First-principles data

Compound; Symmetry; Case; Theory; Remark; Result; expt.
Al2Ir; P4/mmm; -; DFT-LDA; -; average volume per atom 16.5 Å³ per atom; -
anti-CdCl2-type Cs2O; R-3m; at 4.5 GPa; HSE06@PBE; -; calculated minimum direct band gap 3.968 eV; Cs2O (R-3m) at ambient pressure: smallest direct gap 2.2 eV (powder, 4.2 K, optical absorption)
NaTl-type LiAl; -; pressure: 20 GPa; revPBE; doubtful; mean density of states in a window of roughly ±0.2 eV centred on EF 0.150 states/eV per atom; -
MgZnSe2; P3m1; -; DFT (PBEsol); -; formation enthalpy -0.92 eV atom⁻¹; -